{"formula": "RbHS", "sg": "No. 11", "case": "biaxial ε_∥ = -1.5%, (010) plane", "xc": "HSE06", "computed band gap [eV]": 4.3}
{"formula": "Mg₂ScCu₃", "sg": "No. 123", "xc": "vdW-DF-cx", "computed band gap [eV]": 0.0}
{"formula": "LaSc₃InN₅", "sg": "No. 44", "xc": "optB88-vdW", "computed band gap [eV]": 0.2}
{"formula": "ordered MgS₀.₂₅Se₀.₅Te₀.₂₅", "sg": "No. 115", "xc": "HSE06", "computed band gap [eV]": 2.8}
{"formula": "PbAg₂Se₂", "sg": "No. 164", "xc": "HSE06", "computed band gap [eV]": 1.0}
{"formula": "Ti₆Nb₂VZn₃", "sg": "No. 65", "case": "(001) plane strained biaxially by +2.4%, remaining dimensions unchanged", "xc": "PBEsol", "computed band gap [eV]": 0.0}
{"formula": "Na₄H₄TeS₃", "sg": "No. 1", "xc": "PBE0", "computed band gap [eV]": 2.4}
{"formula": "LaAgOSe", "sg": "No. 129", "case": "uniaxial [001] strain of +1%", "xc": "PBEsol", "computed band gap [eV]": 1.2}
{"formula": "V₅Os", "sg": "No. 65", "xc": "r²SCAN", "computed band gap [eV]": 0.0}
{"formula": "K2Ba2BiSb", "sg": "P-4m2", "case": "-2.25% biaxial strain in the (100) plane, other dimensions held", "xc": "HSE06", "computed band gap [eV]": 1.5}
{"formula": "NbTi₃Si₂Ge₂", "sg": "No. 47", "xc": "r²SCAN", "computed band gap [eV]": 0.0}
{"formula": "Sb2Se2BrCl", "sg": "Cm", "xc": "HSE06+D3(BJ)", "computed band gap [eV]": 1.4}
{"formula": "Zn₃Cd₂In₂S₈", "sg": "No. 22", "xc": "HSEsol", "computed band gap [eV]": 2.3}
{"formula": "LaRhAu₂", "sg": "No. 139", "xc": "HSE06", "computed band gap [eV]": 0.0}
{"formula": "PbO", "sg": "No. 198", "measured": "PbO (phase not stated): band gap = 2.8 eV", "xc": "TASK", "computed band gap [eV]": 3.5}
{"formula": "Mg₂SO", "sg": "No. 65", "case": "+5.4% [010]/[100] shear strain", "xc": "PBE0", "computed band gap [eV]": 4.0}
{"formula": "AgCuZnSiSe₄", "sg": "No. 82", "case": "(100) plane strained biaxially by +1%, remaining dimensions unchanged", "xc": "HSE06", "computed band gap [eV]": 1.4}
{"formula": "VSe", "sg": "No. 194", "case": "biaxial ε_∥ = -0.8%, (0001) plane", "xc": "PBEsol+DMFT", "remark": "not the ground state", "computed band gap [eV]": 0.7}
{"formula": "MgZnO2", "sg": "P-3m1", "case": "+0.5% uniaxial strain along [0001]", "measured": "Mg0.5Zn0.5O (alloy): band gap = 4.5 eV (film)", "xc": "LMBJ", "computed band gap [eV]": 3.9}
{"formula": "CdBeSe₂", "sg": "No. 8", "case": "at the lattice parameters of MgBeSe₂", "xc": "PBEsol", "computed band gap [eV]": 1.6}
{"formula": "ordered Ba₀.₅Ca₀.₅ZnSi", "sg": "No. 164", "case": "at the lattice parameters of BaCaZn₂Ge₂", "xc": "HSEsol", "computed band gap [eV]": 0.0}
{"formula": "ordered GaP₀.₄As₀.₄Sb₀.₂", "sg": "No. 44", "case": "at the lattice parameters of In₅P₂As₂Sb", "xc": "AM05", "computed band gap [eV]": 0.0}
{"formula": "SiP", "sg": "P-3m1", "case": "+1% biaxial strain in the (0001) plane, other dimensions held", "measured": "unstrained SiP (Cmc21): band gap = 1.71 eV", "xc": "r²SCAN+D3(BJ)", "computed band gap [eV]": 0.7}
{"formula": "BiInSb₂S₆", "sg": "No. 8", "case": "pressurized to 4 GPa", "xc": "RS-DDH+SOC", "computed band gap [eV]": 0.8}
{"formula": "LaNi₂P₂", "sg": "No. 139", "case": "biaxial ε_∥ = +1%, (001) plane", "measured": "unstrained LaNi2P2 (I4/mmm): band gap = 0 eV (a metal, no gap)", "xc": "HSE06", "computed band gap [eV]": 0.0}
{"formula": "CeNI", "sg": "No. 129", "xc": "r²SCANh", "computed band gap [eV]": 2.0}
{"formula": "AlAsO₄", "sg": "No. 152", "case": "biaxial ε_∥ = -0.75%, (0001) plane", "xc": "TASK", "computed band gap [eV]": 6.6}
{"formula": "orthorhombic BaSi2", "sg": "Pnma", "measured": "band gap = 1.3 eV", "xc": "evGW@r²SCAN", "computed band gap [eV]": 1.5}
{"formula": "BaO2", "sg": "Immm", "xc": "mBEEF", "computed band gap [eV]": 2.7}
{"formula": "ordered Hg₀.₇₅Zn₀.₂₅Te", "sg": "No. 6", "case": "uniaxial [100] strain of -1.2%", "xc": "PBE0-1/3", "computed band gap [eV]": 1.6}
{"formula": "RuPSe", "sg": "No. 14", "case": "at the lattice parameters of RuAsSe", "xc": "PBE0", "computed band gap [eV]": 1.5}
{"formula": "α-SnS", "sg": "No. 62", "case": "uniaxial [001] strain of +1%", "measured": "unstrained SnS (orthorhombic, Pnma): band gap = 1.07 eV (ceramic)", "xc": "HSE06", "computed band gap [eV]": 1.4}